DFT results

PET-OMat-S (machine-learned potential) gives Ge<sub>3</sub>Si<sub>7</sub> [R3m, no. 160] a cell volume per atom of 21 Å3/atom. DFT (PBEsol) gives Cr<sub>2</sub>Te<sub>3</sub> [R-3, no. 148] a cell volume per atom of 23 Å3/atom. Experiment gives Cr2Te3 (P-31c) a volume of 24.27 Å³/atom (diffraction). DFT (PBE) predicts that Li<sub>2</sub>SrGa<sub>2</sub> [I4/mmm, no. 139] has a cell volume per atom of 23 Å3/atom. DFT (PBE) predicts that HgSiBi<sub>2</sub> [P3m1, no. 156] (under 4.5 GPa) has a cell volume per atom of 33 Å3/atom. SevenNet-0 (machine-learned potential) gives ScGaAl<sub>2</sub>As<sub>4</sub> [I4/mmm, no. 139] a cell volume per atom of 20 Å3/atom. PBE+U gives normal spinel Mg<sub>2</sub>SnO<sub>4</sub> [Fd-3m, no. 227] a cell volume per atom of 12 Å3/atom. DFT (PBEsol) predicts that Rb<sub>5</sub>Cl<sub>3</sub>Br<sub>2</sub> [Immm, no. 71] ((001) biaxial strain, ε = +0.5%) has a cell volume per atom of 37 Å3/atom. CHGNet 0.3.0+D3(BJ) (machine-learned potential) predicts that WMoSSe<sub>3</sub> [P3m1, no. 156] ((0001) biaxial strain, ε = +1%) has a cell volume per atom of 19 Å3/atom. r2SCAN meta-GGA predicts that wurtzite InN [P6<sub>3</sub>mc, no. 186] has a cell volume per atom of 16 Å3/atom. In the lab, it shows a volume of 15.39 Å³/atom (diffraction). DFT-LDA predicts that h-BN [P6<sub>3</sub>/mmc, no. 194] (+2% strain applied along the [11-20] axis) has a cell volume per atom of 9 Å3/atom. When unstrained BN (P63/mmc) is measured, the volume is 9.04 Å³/atom (diffraction). GFN1-xTB (tight binding) predicts that GaAlAs2 [Cm] (Cm order) has a cell volume per atom of 23 Å3/atom. MACE-MPA-0 (machine-learned potential) gives Li<sub>2</sub>Cd<sub>2</sub>NP [R3m, no. 160] a cell volume per atom of 16 Å3/atom. PET-OMat-S (machine-learned potential) gives Ta2Nb3N5 [C2/m] (at 8 GPa) a cell volume per atom of 11 Å3/atom. DFT (PBEsol) gives PtPdNi<sub>2</sub>Ge<sub>4</sub> [Pm, no. 6] a cell volume per atom of 15 Å3/atom. DFT (PBE) predicts that InB<sub>2</sub>Sb<sub>3</sub> [Imm2, no. 44] has a cell volume per atom of 23 Å3/atom. DFT-LDA gives PbSrZr2O6 [Cmmm] a cell volume per atom of 14 Å3/atom. DFT (PBE) gives Y<sub>2</sub>CoNi<sub>5</sub> [R3m, no. 160] a cell volume per atom of 14 Å3/atom. GFN1-xTB (tight binding) gives GaAlP2 [R3m] (-1.2% biaxial strain in the (0001) plane) a cell volume per atom of 22 Å3/atom. DFT-LDA predicts that BiCoO<sub>3</sub> [P4mm, no. 99] (under 6 GPa) has a cell volume per atom of 10 Å3/atom. PET-MAD-S 1.6 (machine-learned potential) predicts that TiMoAl<sub>2</sub> [P3m1, no. 156] has a cell volume per atom of 16 Å3/atom. revPBE predicts that B2 NiBe has a cell volume per atom of 9 Å3/atom. DFT-LDA predicts that Fe<sub>2</sub>Co<sub>2</sub>Pd [I4mm, no. 107] ((100) biaxial strain, ε = +2.25%) has a cell volume per atom of 12 Å3/atom. PET-OMat-S (machine-learned potential) predicts that rocksalt InTe has a cell volume per atom of 31 Å3/atom. In experiments on it, the volume is 29.22 Å³/atom (diffraction). r2SCAN meta-GGA predicts that B1 CdSe has a cell volume per atom of 23 Å3/atom. In the lab, CdSe (P63mc) shows a volume of 28.05 Å³/atom (diffraction).